Task: estimate the SevenNet-l3i5 (machine-learned potential) result for tetragonal ordered Hf₀.₂₅Ti₀.₅Zr₀.₂₅O₂ (P422).
Answer: volume per atom 10.7 Å^3/atom

Q: What does GGA-PBEsol give for rhombohedral LiAg₃O₂ (R3̄m)?
A: The volume per atom is 16.1 Å^3/atom.
Experimentally, LiAg3O2 (Ibam) has a volume of 14.10 Å³/atom (diffraction).

Task: estimate the GGA-PBE result for β-germanium nitride.
Answer: volume per atom 12.9 Å^3/atom

Q: What does RPBE+D3 give for rock-salt MgS (Fm-3m)?
A: The volume per atom is 17.5 Å^3/atom.
In experiments on it, the volume is 17.61 Å³/atom (diffraction).